2H-SnS2 (P-3m1) by r²SCAN+D3(BJ) → calculated band gap 1.75 eV; vs observed: band gap = 2.28 eV (single crystal, 300 K, indirect, XPS and IPES)
Mo9Ta2Ti (Immm) by OFR2 → formation energy -0.12 eV/atom
Cu3Au-type HfPt3, (001) plane strained biaxially by -2.25% by SG4 → volume 15.4 Å³/atom; vs observed: unstrained HfPt3 (P63/mmc): volume = 15.83 Å³/atom (diffraction)
BaCa2O3 (Immm) by AFQMC → cohesive energy 5.257 eV/atom
Br3F (Cmc21) by DD-r²SCANH → calculated smallest direct gap 4.262 eV
AlGa3Sc2Zn4 (C222), constrained to the Y2Zn4AlGa3 lattice by PBEsol → density of states within about 0.2 eV of the Fermi level 0.270 states/eV per atom
YSc5WO12 (P1), -2% biaxial strain in the (001) plane by DD-r²SCANH → calculated band gap 5.41 eV
GaLaSe2 (P21) by AM05 → formation energy -1.40 eV/atom
Ag2BaMoS4 (I222) by AM05 (remark: not the ground state) → density of states within about 0.2 eV of the Fermi level 0.291 states/eV per atom, spin polarisation near the Fermi level 37.44 %, largest spin moment on one atom 1.290 μB
AlFe6Ge (P4/mmm) by HISS (remark: doubtful: it relaxed to a cell whose proportions differ from the given one's by over 8%) → density of states within about 0.2 eV of the Fermi level 0.383 states/eV per atom, spin polarisation near the Fermi level -47.97 %, largest spin moment on one atom 3.268 μB
F6In2Zr (P-3m1) by HSE06 → calculated smallest direct gap 4.514 eV
Ti4GeC2P (P-6m2) by PBEsol → elastic constant C44 153.2 GPa, Poisson's ratio (Hill average) 0.217, longitudinal speed of sound in a polycrystal 8.144 km/s, transverse speed of sound in a polycrystal 4.894 km/s, elastic Debye temperature 691.8 K
Br2Cl3ILi6 (P1) by r²SCAN → static dielectric constant 4.8
Cd5MgS4SeTe (Pm) by PET-OMAD-S (machine-learned potential) → bulk modulus 53 GPa
Br6Rb2Ru (Fm-3m) by PBEsol → calculated band gap 0.00 eV
InGaAl2O6 (R-3), +1% uniaxial strain along [0001] by r²SCAN → lowest optical phonon at the zone centre (negative if imaginary) 123.0 cm⁻¹, mean lattice thermal conductivity at 300 K 9.198 W/(m K), lattice thermal conductivity across the c axis at 300 K 10.14 W/(m K), lattice thermal conductivity along the c axis at 300 K 7.311 W/(m K), mean lattice thermal conductivity at 300 K with a single isotope of each element 9.216 W/(m K)
AlMo6Si (Pm-3) by TM → volume 14.8 Å³/atom
B2V (R-3m) by r²SCAN+rVV10 → formation energy -0.36 eV/atom; vs observed: B2V (hexagonal, P6/mmm): formation enthalpy = -203.9 kJ/mol
La2TaNb3Ir4 (C222) by PET-OMat-S (machine-learned potential) → lowest optical phonon at the zone centre (negative if imaginary) 60.87 cm⁻¹
InLu2O6Sn3 (C2/m), (010) plane strained biaxially by -2% by HSEsol+SOC → calculated band gap 0.00 eV
Ni2PdZn (P4/mmm) by PBEsol (remark: without LO-TO splitting) → highest zone-center phonon frequency 261 cm-1
GeSi4C5 (Imm2) by TASK → calculated smallest direct gap 1.996 eV
C2Nb2W (R3m) by PBEsol → volume 12.2 Å³/atom
AuCaCoGe2 (F222) by HSE12s → net magnetic moment 0.40 μB/atom
Ge2HgO6Zn (R3) by mBJ → mean electron effective mass 0.26 m_e
GeO8W3 (Immm) by PBEsol → calculated band gap 0.00 eV
IrPd (P4/mmm) by N12 → elastic constant C13 211.9 GPa, elastic constant C33 355.4 GPa, elastic constant C44 152.1 GPa, Drude plasma energy (mean over directions) 7.545 eV, Drude plasma energy (in the basal plane) 7.701 eV, Drude plasma energy (along c) 7.222 eV
S (P42/mnm) by HSE06+D3(BJ) → density of states within about 0.2 eV of the Fermi level 0.326 states/eV per atom, mean Fermi velocity 8.054 10⁵ m/s
KAu (Fm-3m) by r²SCAN → volume 37.0 Å³/atom
CuPbAsO4 (P-1), -1.5% biaxial strain in the (001) plane by HSE06 → calculated band gap 3.36 eV
B2O3PbS3Zr (P1) by HSE06 → calculated band gap 3.32 eV
AuCuGa2SeTe3 (Cm) by WC (remark: doubtful: it includes the strain energy of another functional's geometry) → energy of mixing from AuCuGa2Te4 and AuCuGa2Se4 in the I-42m structure 9.448 meV/atom